Simulation summary

Q: What does DFT (r2SCAN) give for monoclinic CoHF3 (space group C2/c)?
A: The D_calc is 3.53 g/cc and the E_coh is 3.89 eV atom⁻¹.

Q: What does DFT (r2SCAN) give for YCo5 (space group P6/mmm)?
A: The magnetization M is 1.32 μB/atom.
In experiments on YCo5 (P6/mmm), the saturation moment per atom is 1.388 μB.

Task: estimate the r2SCAN+rVV10 result for K3Bi4Se8 (space group R-3m).
Answer: magnetization M 0.00 μB/atom

Task: estimate the r2SCAN+U result for tetragonal CrAlNiO4 (space group P4_122).
Answer: magnetization M 0.00 μB/atom

Task: estimate the r2SCANh result for TiO2 (space group C2/m).
Answer: volume per atom 13.6 A^3/atom
When TiO2 (P42/mnm) is measured, the volume is 10.40 Å³/atom (diffraction).

Q: What does hybrid DFT (HSE06) give for LiCaBi (space group P-62m)?
A: The calculated Eg is 1.19 eV.

Task: estimate the DFT (r2SCAN) result for tetragonal rubidium lithium molybdate (RbLiMoO4) (space group I-4).
Answer: formation enthalpy -2.31 eV atom⁻¹

Q: What does DFT (r2SCAN) give for rhombohedral Cr3AlZn2Te8 (space group R-3m)?
A: The r2SCAN saturation magnetization μ_0M_s is 0.00 T.

Task: estimate the r2SCAN+U result for monoclinic CrMn2I7 (space group C2).
Answer: calculated smallest direct gap 0.76 eV

Q: What does DFT (r2SCAN) give for orthorhombic MoMgKF6 (space group Pmma)?
A: The volume per atom is 14.7 A^3/atom.

Task: estimate the hybrid DFT (HSE06) result for orthorhombic CuMgP (space group Pnma).
Answer: calculated smallest direct gap 1.44 eV

Q: What does hybrid DFT (HSE06) give for trigonal RaB2O3F2 (space group P321)?
A: The formation enthalpy is -2.98 eV atom⁻¹.

Task: estimate the DFT (LDA) result for orthorhombic silver sulphate (Ag2SO4) (space group Fddd).
Answer: magnetization M 0.00 μB/atom

Q: What does DFT (r2SCAN) give for GdPtAs (space group P-6m2)?
A: The magnetization M is 2.39 μB/atom.

Task: estimate the DFT (r2SCAN) result for cubic perovskite rubidium calcium chloride.
Answer: volume per atom 30.9 A^3/atom

Task: estimate the DFT (r2SCAN) result for monoclinic FeMnBaKS4 (space group C2).
Answer: D_calc 3.46 g/cc and E_coh 4.24 eV atom⁻¹

Task: estimate the DFT (r2SCAN) result for monoclinic OsPb2CaO6 (space group P2_1/c).
Answer: volume per atom 13.9 A^3/atom

Q: What does DFT (r2SCAN) give for Pb4Cu3RuO12 (space group R3)?
A: The formation enthalpy is -0.93 eV atom⁻¹.

Q: What does DFT (r2SCAN) give for monoclinic ZrLi2S3 (space group C2/m)?
A: The D_calc is 3.07 g/cc, the signed distance to the hull of all other phases (positive above) is 24 meV atom⁻¹ and the E_coh is 4.66 eV atom⁻¹.

Q: What does DFT (PBE) give for wurtzite BaO (space group P63mc)?
A: The D_calc is 4.84 g/cc, the signed distance to the hull of all other phases (positive above) is 10 meV atom⁻¹ and the E_coh is 5.01 eV atom⁻¹.
In the lab, BaO (Fm-3m) shows a cohesive energy of 983 kJ/mol (298.15 K, enthalpy of atomisation at 298 K). In the lab, BaO (halite type, Fm-3m) shows a density of 6.02 g/cm³.

Task: estimate the DFT (r2SCAN) result for Cu2NiSn3S8 (space group R-3m).
Answer: magnetization M 0.00 μB/atom

Task: estimate the DFT (PBE) result for KLiSO4 (space group P63).
Answer: magnetization M 0.00 μB/atom

Task: estimate the hybrid DFT (HSE06) result for tetragonal Mn2CaSb2 (space group I4_1md).
Answer: formation enthalpy -0.63 eV atom⁻¹

Q: What does r2SCAN+rVV10 give for orthorhombic AlInEuS4 (space group Ama2)?
A: The calculated smallest direct gap is 0.53 eV.

Q: What does DFT (r2SCAN) give for tetragonal Cd2Rh2Eu (space group I4/mmm)?
A: The volume per atom is 21.2 A^3/atom.

Q: What does DFT (r2SCAN) give for half-Heusler NiLuSb (space group F-43m)?
A: The formation enthalpy is -0.96 eV atom⁻¹.

Task: estimate the hybrid DFT (HSE06) result for CsAsO3 (space group Pbcm).
Answer: calculated Eg 5.12 eV

Task: estimate the r2SCAN+U result for Sr5Co2Fe2O11 (space group I4/mmm).
Answer: volume per atom 13.4 A^3/atom

Q: What does DFT (PBE) give for cubic yttrium difluoride (YF2) (space group Fm-3m)?
A: The magnetization M is 0.29 μB/atom.

Task: estimate the r2SCAN+rVV10 result for Eu3AsBr3 (space group Pm-3m).
Answer: magnetization M 3.00 μB/atom

Q: What does DFT (r2SCAN) give for tetragonal MoScGe (space group I4/mmm)?
A: The volume per atom is 17.6 A^3/atom.

Task: estimate the the RPA on formation and cohesion (on PBEsol's orbitals) result for cubic SnMgLi2 (space group F-43m) (remark: from white Sn).
Answer: formation energy in the random phase approximation -0.41 eV atom⁻¹